{"compound": "BaCaCu2Si2", "space_group": "Pmm2, orthorhombic", "method": "PBEsol", "density [g/cc]": 4.491, "mean nearest-neighbour distance [angstrom]": 2.630, "length of lattice vector a [angstrom]": 4.041, "b lattice parameter [angstrom]": 4.633, "c-axis lattice parameter [angstrom]": 7.123, "avg. NN distance at the Cu site (3 neighbors) [angstrom]": 2.354}
{"compound": "Y2Au2MgSn", "space_group": "P3m1, trigonal", "method": "PBE", "density [g/cc]": 8.268, "mean nearest-neighbour distance [angstrom]": 2.868, "length of lattice vector a [angstrom]": 4.662, "c-axis lattice parameter [angstrom]": 7.625, "d_avg (Au site to first-shell neighbours) [angstrom]": 3.052}
{"compound": "NiRuAl5", "space_group": "R3m, rhombohedral", "method": "PBEsol", "density [g/cc]": 4.847, "mean nearest-neighbour distance [angstrom]": 2.584, "length of lattice vector a [angstrom]": 2.809, "c-axis lattice parameter [angstrom]": 44.33, "avg. NN distance at the Ru site (12 neighbors) [angstrom]": 2.680}
{"compound": "CuYS2", "space_group": "Pnma, orthorhombic", "method": "PBE+D3(BJ)", "density [g/cc]": 4.579, "mean nearest-neighbour distance [angstrom]": 2.381, "length of lattice vector a [angstrom]": 5.655, "b lattice parameter [angstrom]": 3.884, "c-axis lattice parameter [angstrom]": 14.30, "avg. NN distance at the Y site (3 neighbors) [angstrom]": 2.662, "observed": "a = 13.453, b = 3.981, c = 6.291 Å (X-ray diffraction, on the paper's own axes)"}
{"compound": "HfSi3C2Ge2", "space_group": "P3m1, trigonal", "method": "rVV10", "density [g/cc]": 5.756, "mean nearest-neighbour distance [angstrom]": 2.133, "length of lattice vector a [angstrom]": 3.244, "c-axis lattice parameter [angstrom]": 13.68, "d_avg (Hf site to first-shell neighbours) [angstrom]": 2.246}
{"compound": "CsCl-type TiZn", "method": "PBE", "density [g/cc]": 6.043, "mean nearest-neighbour distance [angstrom]": 2.724, "length of lattice vector a [angstrom]": 3.145, "avg. NN distance at the Zn site (8 neighbors) [angstrom]": 2.724, "observed": "a = 3.146 Å (B2 (CsCl type))"}
{"compound": "4H-SiC", "space_group": "P63mc", "method": "LDA", "density [g/cc]": 3.286, "mean nearest-neighbour distance [angstrom]": 1.872, "length of lattice vector a [angstrom]": 3.058, "c-axis lattice parameter [angstrom]": 10.01, "smallest separation between any silicon atom and another atom [angstrom]": 1.871, "observed": "density 3.21 g/cm³ (4H), a = 3.073, c = 10.053 Å (4H, 300 K, X-ray diffraction)"}
{"compound": "Ru5Ni3Ge4", "space_group": "Pmm2", "method": "PBEsol", "density [g/cc]": 10.30, "mean nearest-neighbour distance [angstrom]": 2.442, "length of lattice vector a [angstrom]": 3.908, "b lattice parameter [angstrom]": 5.018, "c-axis lattice parameter [angstrom]": 7.987, "d_avg (Ru site to first-shell neighbours) [angstrom]": 2.717}
{"compound": "spinel ZnSc2S4", "method": "PBEsol", "density [g/cc]": 3.346, "mean nearest-neighbour distance [angstrom]": 2.396, "length of lattice vector a [angstrom]": 10.40, "avg. NN distance at the Sc site (6 neighbors) [angstrom]": 2.555, "observed": "a = 10.483 Å (spinel)"}
{"compound": "GaSBr", "space_group": "Pmmn, orthorhombic", "method": "rev-vdW-DF2", "density [g/cc]": 4.361, "mean nearest-neighbour distance [angstrom]": 2.460, "length of lattice vector a [angstrom]": 3.554, "b lattice parameter [angstrom]": 5.086, "c-axis lattice parameter [angstrom]": 7.656, "avg. NN distance at the Ga site (6 neighbors) [angstrom]": 2.508}
{"compound": "Pb2Zr2SSe5", "space_group": "Amm2, orthorhombic", "method": "PBE", "density [g/cc]": 5.337, "mean nearest-neighbour distance [angstrom]": 2.676, "length of lattice vector a [angstrom]": 6.441, "b lattice parameter [angstrom]": 7.250, "c-axis lattice parameter [angstrom]": 13.64, "avg. NN distance at the Pb site (12 neighbors) [angstrom]": 3.740}
{"compound": "Hg2STe", "space_group": "P3m1, trigonal", "method": "PBEsol", "density [g/cc]": 7.781, "mean nearest-neighbour distance [angstrom]": 2.633, "length of lattice vector a [angstrom]": 4.383, "c-axis lattice parameter [angstrom]": 21.58, "avg. NN distance at the Hg site (4 neighbors) [angstrom]": 2.694}